According to PBEsol, Nb4Mo (I4/m) (+1% biaxial strain in the (001) plane, other dimensions held) (remark: without LO-TO splitting) has a top zone-centre optical mode of 218 cm^-1. At the PBEsol level, silver zinc tin sulfide (I-42m) ((001) in-plane biaxial strain of +1%) (remark: without LO-TO splitting) shows a top zone-centre optical mode of 324 cm^-1. At the PBEsol level, Al6PSb5 (Pmm2) (remark: without LO-TO splitting) shows a top zone-centre optical mode of 398 cm^-1. At the LDA level, wurtzite cadmium oxide ((10-10) in-plane biaxial strain of +1.5%) (remark: without LO-TO splitting) shows a top zone-centre optical mode of 454 cm^-1. When unstrained CdO (rocksalt, Fm-3m) is measured, the highest zone-centre phonon is 262 cm⁻¹ (infrared measurements). According to PBEsol, Co2SbAsO2 (P21) (remark: without LO-TO splitting) has a top zone-centre optical mode of 537 cm^-1. According to r2SCAN, chalcopyrite CuBS2 (uniaxial strain ε = -0.5% along [110]) (remark: without LO-TO splitting) has a top zone-centre optical mode of 657 cm^-1. At the PBEsol level, VPd2Ag (P4/mmm) (remark: without LO-TO splitting) shows a top zone-centre optical mode of 275 cm^-1. At the PBEsol level, Ag2ZnSiO4 (I-42m) (remark: without LO-TO splitting) shows a top zone-centre optical mode of 855 cm^-1. According to PBEsol, Ti4Ta4SiGe3 (Amm2) (remark: without LO-TO splitting) has a top zone-centre optical mode of 370 cm^-1. According to PBEsol, TaNiCo4 (F-43m) (remark: without LO-TO splitting) has a top zone-centre optical mode of 426 cm^-1. At the LDA level, Tl2Ga2S3Te (P3m1) (at 1 gigapascals) (remark: without LO-TO splitting) shows a top zone-centre optical mode of 283 cm^-1. According to r2SCAN, Ge3Pb2C3 (Fmm2) (remark: without LO-TO splitting) has a top zone-centre optical mode of 619 cm^-1. At the PBEsol level, InGa3P2Sb2 (P3m1) (remark: without LO-TO splitting) shows a top zone-centre optical mode of 343 cm^-1. According to r2SCAN, BeZn3O4 (I-42m) (remark: without LO-TO splitting) has a top zone-centre optical mode of 673 cm^-1. According to HSE06, TiIr (Pmma) (remark: without LO-TO splitting) has a top zone-centre optical mode of 274 cm^-1. At the PBEsol level, Ba2Ni2In (R-3m) (at 2 gigapascals) (remark: without LO-TO splitting) shows a top zone-centre optical mode of 235 cm^-1. At the PBEsol level, CaZrP (P4/nmm) (remark: without LO-TO splitting) shows a top zone-centre optical mode of 283 cm^-1. At the PET-MAD-S 1.6 (machine-learned potential) level, Ba3SrGa4Si4 (P-6m2) (-1.5% uniaxial strain along [0001]) (remark: without LO-TO splitting) shows a top zone-centre optical mode of 351 cm^-1. According to r2SCAN, TiMoGeC3 (P3m1) ((0001) in-plane biaxial strain of -1.6%) (remark: without LO-TO splitting) has a top zone-centre optical mode of 773 cm^-1. At the PBEsol level, TlNaTeBr4Cl2 (C2) (with the lattice vectors of KNaTeBr4Cl2) (remark: without LO-TO splitting) shows a top zone-centre optical mode of 239 cm^-1. At the PBEsol level, lanthanum indate (P63/mmc) (remark: without LO-TO splitting) shows a top zone-centre optical mode of 619 cm^-1. According to PET-OMat-S (machine-learned potential), CsErS2 (R-3m) ((0001) in-plane biaxial strain of -1.2%) (remark: without LO-TO splitting) has a top zone-centre optical mode of 272 cm^-1. According to r2SCAN, ScCo3B2 (P6/mmm) (uniaxial strain ε = +2% along [11-20]) (remark: without LO-TO splitting) has a top zone-centre optical mode of 670 cm^-1. At the HISS level, Ta5Al (Cmmm) (remark: without LO-TO splitting) shows a top zone-centre optical mode of 309 cm^-1. At the r2SCAN level, LaZrSbO6 (P312) (remark: without LO-TO splitting) shows a top zone-centre optical mode of 658 cm^-1. At the HSE06 level, NaAgCdSiTe4 (I-4) (remark: without LO-TO splitting) shows a top zone-centre optical mode of 358 cm^-1. According to r2SCAN+D3(BJ)-ATM, CsScBiH (P3m1) (remark: without LO-TO splitting) has a top zone-centre optical mode of 1373 cm^-1. According to HSE06, C11b Cr2Al (uniaxial strain ε = -1% along [100]) (remark: without LO-TO splitting) has a top zone-centre optical mode of 441 cm^-1. According to HSE06, Ba2PtO4 (Pbam) (remark: without LO-TO splitting) has a top zone-centre optical mode of 591 cm^-1. At the HSE06 level, ZrRhNiCu (Pmmm) (+1.5% uniaxial strain along [001]) (remark: without LO-TO splitting) shows a top zone-centre optical mode of 230 cm^-1. According to HSE06, SrRuTeO6 (P312) (uniaxial strain ε = -0.8% along [0001]) (remark: without LO-TO splitting) has a top zone-centre optical mode of 696 cm^-1. According to r2SCAN+D3(BJ), V2HfWS8 (Pmm2) (remark: without LO-TO splitting) has a top zone-centre optical mode of 406 cm^-1.